Calculated properties

| Crystal | Symmetry | Functional | Cell volume per atom [Å3/atom] | experiment |
|---|---|---|---|---|
| Mn2Ti | No. 194 | r2SCAN | 12.3 | volume 13.38 Å³/atom (diffraction) |
| Ge3Si3N8 | Pm | PET-MAD-S 1.6 (machine-learned potential) | 11.3 | - |